First-principles data

crystal & space group & case & lab value & method & remark & electron affinity χ [eV] \\
\hline
GaS & R3m, no. 160 & 2D sheet, 2 layers & - & PBE+D3(BJ) & - & 3.89 \\
columbite-type SnO$_{2}$ & - & (001) slab, 7.9 Å film & SnO2 (P42/mnm): electron affinity = 4.5 eV & LDA & - & 6.86 \\
SnGeS$_{2}$ & Pmc2$_{1}$, no. 26 & 2D sheet, 1 layer & - & LDA & doubtful & 3.88 \\
InGaSe$_{2}$ & R3m, no. 160 & 2D sheet, 1 layer & - & HSE06@PBE & doubtful & 4.14 \\
monoclinic LiBO$_{2}$ & - & (010) slab, 4.4 Å film & - & HSE06@PBE & doubtful: the cell's symmetry or starting geometry may have kept it from a lower structure & 1.67 \\
R8 Si & R-3, no. 148 & (11-20) slab, 11.8 Å film, hydrogen-capped & - & AM05 & - & 3.85 \\
wurtzite BP & P6$_{3}$mc, no. 186 & (10-10) slab, 16.5 Å film & - & rSCAN & - & 4.51 \\
HfSiO$_{4}$ & Cmmm, no. 65 & (010) slab, 6.5 Å film & - & HSE06@PBE & - & 4.70 \\
B2 CsH & - & (110) slab, 13.6 Å film & - & HSEsol & - & 0.75 \\
Al$_{2}$AsSb & P3m1, no. 156 & (11-20) slab, 4.2 Å film & - & GGA-PBEsol & - & 3.83 \\
WS$_{2}$ & P6$_{3}$/mmc, no. 194 & 2D sheet, 1 layer & WS2 (R3m): electron affinity = 3.62 eV (film, 1 layer, inverse photoemission with UPS) & LDA & - & 4.04 \\
YScN2 & P4/nmm & (100) surface, 10.1 Å film & - & r²SCAN & - & 2.19 \\
orthorhombic GeS & Pnma, no. 62 & 2D sheet, 4 layers & GeS (Pnma): electron affinity = 4.11 eV (photoemission ionisation energy minus band gap) & LDA+SOC & - & 3.87 \\
tetradymite-type Sb$_{2}$SeTe$_{2}$ & R-3m, no. 166 & 2D sheet, 2 layers & - & LDA & - & 4.44 \\
TiO2-II & Pbcn & (001) surface, 9.8 Å film & TiO2 (phase not stated): electron affinity = 4.2 eV (approximate, solar cell photoanode) & HSE & - & 4.00 \\
BAlN$_{2}$ & Pmn2$_{1}$, no. 31 & (010) slab, 10.1 Å film & - & RPBE & - & 4.53 \\
chalcopyrite CuGaSe2 & I-42d & (110) surface, 8.0 Å film & CuGaSe2 (I-42d): electron affinity = 4 eV & LDA & - & 4.48 \\
alpha-GeTe & R3m & (11-20) surface, 8.4 Å film & GeTe (R3m): electron affinity = 4.2 eV (2e+20 carriers per cm³, from Al-Al2O3-GeTe junction, tunnelling) & r²SCAN & - & 4.06 \\
PtS2 & Pnnm & (001) surface, 7.4 Å film & - & GGA-PBEsol & - & 4.38 \\
W$_{2}$MoS$_{6}$ & Cm, no. 8 & 2D sheet, 3 layers & - & rev-vdW-DF2 & doubtful & 4.48 \\
GaAl$_{3}$Sb$_{4}$ & R3m, no. 160 & (11-20) slab, 11.0 Å film & - & GGA-PBE & - & 4.17 \\
wurtzite HgTe & - & (10-10) slab, 16.0 Å film & HgTe (F-43m): electron affinity = 5.5 eV & r2SCAN+D4 & - & 4.56 \\
In$_{2}$Al$_{3}$P$_{4}$As & Imm2, no. 44 & (100) slab, 8.0 Å film & - & HSE06@PBE & - & 3.92 \\
Sn3S4Se2 & Cm & sheet, 2 layers & - & PBE+D3(BJ) & doubtful & 5.07 \\
Na2S & Pnma & (001) surface, 8.3 Å film & - & RPBE & - & 1.77 \\
AgGaO2 & P3m1 & (11-20) surface, 9.6 Å film & - & GGA-PBE & doubtful: the cells may differ in a second way, such as a distortion that only some of them made, so their differences needn't come from the stated change & 5.75 \\
GaAlSb2 & R3m & (11-20) surface, 13.0 Å film & - & GGA-PBE & - & 4.05 \\
GeAsSe & Pnna, no. 52 & 2D sheet, 1 layer & - & PBEsol+D3(BJ) & - & 3.81 \\
Zn$_{2}$SnO$_{4}$ & Pbam, no. 55 & (010) slab, 9.7 Å film & Zn2SnO4 (Fd-3m): electron affinity = 4.33 eV & r²SCAN & - & 4.31 \\
2H-SnS2 & P-3m1 & sheet, 1 layer & SnS2 (P-3m1): electron affinity = 4.24 eV & r²SCAN & - & 5.19 \\
B$_{2}$CSe & R3m, no. 160 & 2D sheet, 1 layer & - & HSE06@PBE & doubtful & 3.21 \\
MoSTe & P-3m1, no. 164 & 2D sheet, 2 layers & - & r²SCAN & - & 5.08 \\